{"compound": "Ge2Ni6Si", "space_group": "P-62m", "method": "DFT-PBE", "net spin moment [Bohr magnetons per atom]": 0.00}
{"compound": "Au2Mn", "space_group": "Cmmm", "method": "DFT-PBE", "calculated band gap Eg [eV]": 0.00}
{"compound": "ClIPd", "space_group": "P21/c", "method": "DFT-HSE06", "calculated smallest valence-to-conduction band separation at the same k-point [eV]": 1.78}
{"compound": "CMnNTh", "space_group": "Pnma", "method": "DFT-HSE06", "calculated band gap Eg [eV]": 0.10}
{"compound": "B2Co3Gd", "space_group": "P6/mmm", "measured": "saturation moment per atom = 1.09 μB (magnetization at 4.2 K up to 7 T)", "method": "DFT-PBE", "net spin moment [Bohr magnetons per atom]": 1.16}
{"compound": "Co3MnSc2", "space_group": "R-3m", "system": "double counting: fixed, kelvin: 600", "method": "PBEsol+DMFT at 600 K with a fixed double counting", "percentage of magnetic-ion-derived states at the poorer edge of the DMFT gap Eg, reported as 0 if Eg is zero or set by a wide band [%]": 0.0}
{"compound": "S2Sc2Se", "space_group": "Immm", "method": "DFT-r2SCAN", "cell volume per atom [Å3/atom]": 22.8}
{"compound": "MnAuSb", "space_group": "F-43m", "method": "DFT-r2SCAN", "net spin moment [Bohr magnetons per atom]": 0.00}
{"compound": "AuMgS3Sc", "space_group": "R3m", "method": "r2SCAN+rVV10", "net spin moment [Bohr magnetons per atom]": 0.00}
{"compound": "BaFe2P2", "space_group": "I4/mmm", "method": "DFT-r2SCAN", "bulk elastic modulus [GPa]": 63}
{"compound": "GaBr", "space_group": "Fm-3m", "method": "r2SCAN+rVV10", "density [g cm⁻³]": 4.18, "cohesive energy [eV per atom]": 2.72}
{"compound": "LaLi3O", "space_group": "Cmcm", "method": "DFT-r2SCAN", "net spin moment [Bohr magnetons per atom]": 0.00}
{"compound": "Mn2O4V", "space_group": "Cm", "method": "r2SCAN+U", "formation enthalpy [eV per atom]": -2.17}
{"compound": "Bi2InK2Na", "space_group": "Ibam", "method": "r2SCAN+rVV10", "cell volume per atom [Å3/atom]": 35.5}
{"compound": "Au9Gd4Mg3", "space_group": "Pm-3m", "method": "DFT-PBE", "maximum on-site magnetic moment [μB]": 6.98, "saturation magnetization [T]": 0.50, "abs(P(EF)) [%]": 6}
{"compound": "Fe2MgS6Sn", "space_group": "P-3m1", "method": "DFT-HSE06", "calculated smallest valence-to-conduction band separation at the same k-point [eV]": 1.36}